Simulation summary

wurtzite aluminum nitride (space group P6$_3$mc, hexagonal), uniaxial [0001] strain of +2% | DFT (PBEsol) | mean atomic volume 10.7 Å³/atom; vs experiment: unstrained AlN (P63mc): volume 10.43 Å³/atom (diffraction)
TiV$_3$O$_8$ (space group P2/m, monoclinic) | vdW-DF-C09 | electronic DOS in a window of about ±0.4 eV centered on the Fermi energy 0.474 states/eV per atom | spin polarization around the Fermi energy 82.89 % | largest on-site spin moment 1.164 Bohr magnetons
cubic Li2DyIn (space group #225) | DFT-LDA (remark: doubtful) | electronic DOS in a window of about ±0.2 eV centered on the Fermi energy 4.393 states/eV per atom | mean Fermi velocity ⟨v$_F$⟩ 0.347 10⁵ m/s
W$_4$N$_3$ (space group I4/mmm, tetragonal) | SevenNet-0 (machine-learned potential) | mean atomic volume 11.3 Å³/atom
Nb2WMo3 (space group Cmm2), -2% biaxial strain in the (001) plane | DFT (PBE) | first-shell W bond distance (max.) 3.246 Å | strain along the (001) plane normal 2.035 %
Ni3In2S2 (space group R-3m) | DFT (PBE) | formation energy per atom -0.41 eV atom⁻¹
CoNiTi$_2$O$_6$ (space group R3, rhombohedral), uniaxial [0001] strain of +3.6% | r2SCAN meta-GGA (remark: not the ground state) | lattice parameter a 5.000 Å | unit-cell parameter c 14.27 Å | ρ$_{calc}$ 4.989 g cm⁻³ | ⟨d$_{NN}$⟩ 1.903 Å | distance from oxygen to the closest atom in its first coordination shell 1.863 Å | first-shell O bond distance (max.) 2.177 Å
NbSSe, two-dimensional crystal | DFT (PBEsol) | lattice parameter a 3.362 Å | ⟨d$_{NN}$⟩ 2.499 Å | thickness excluding van der Waals radii 3.219 Å